First-principles data

| Formula | Space group | Method | Bulk modulus B [GPa] | experimental value |
|---|---|---|---|---|
| niobium phosphide | I41md | PBE | 188 | bulk modulus = 207 GPa (synchrotron XRD in a diamond anvil cell) |
| HfWV2O8 | Cmm2 | PET-OMat-S (machine-learned potential) | 199 | - |
| Cd3ZnS3Se | Pm | Stillinger-Weber (force field) | 65 | - |
| ScGa2AlO6 | R3 | LDA | 228 | - |
| MgCdZn2S4 | P3m1 | PBE | 60 | - |
| Li3As | P63/mmc | PET-OMAD-S (machine-learned potential) | 34 | - |
| HfNbO4 | I41/amd | SevenNet-0 (machine-learned potential) | 219 | - |
| Ga5Sb4Bi | I-4m2 | PET-OMAD-S (machine-learned potential) | 46 | - |
| InAlNSb | P3m1 | PBE | 63 | - |
| orthorhombic iron disulfide | - | r2SCAN | 155 | bulk modulus = 146.5 GPa (marcasite, 298 K, DAC XRD compression) |
| Cd3S2Se | Imm2 | revPBE+D3 | 55 | - |
| Cu2AlGaO4 | P-3m1 | PBE | 159 | - |